SnMnCo₂ [#225]; r²SCAN, from the optical spectrum; free-carrier plasma energy 5.22 eV
ZnHf₅Sb₃ [#193]; r²SCAN+rVV10, from the optical spectrum; free-carrier plasma energy 2.82 eV
TaNb3Te8 [P-6m2]; r²SCAN, from the optical spectrum; free-carrier plasma energy 2.64 eV
Ba₂NaO [#67]; r²SCAN, from the optical spectrum; free-carrier plasma energy 2.39 eV
Sc5SbTe4 [I4/m]; r²SCAN, from the optical spectrum; free-carrier plasma energy 4.51 eV
CsNb4O6 [P4/mmm]; r²SCAN, from the optical spectrum; free-carrier plasma energy 3.30 eV
Al₄ZnBa₃ [#186]; r²SCAN, from the optical spectrum; free-carrier plasma energy 2.67 eV
1T-TiSe₂; r²SCAN, from the optical spectrum; free-carrier plasma energy 1.96 eV; vs measured: plasma energy = 0.992 eV (single crystal, in the basal plane, 300 K, Drude-Lorentz fit to infrared reflectance)
ordered ZrIn₀.₈Al₀.₂ [#83]; r²SCAN, from the optical spectrum; free-carrier plasma energy 4.76 eV
CoLaSb₂ [#129]; r²SCAN, from the optical spectrum; free-carrier plasma energy 3.44 eV
SnNbHf₂ [#63]; r²SCAN, from the optical spectrum; free-carrier plasma energy 3.15 eV
GaPtBa₂ [#160]; r²SCAN, from the optical spectrum; free-carrier plasma energy 2.93 eV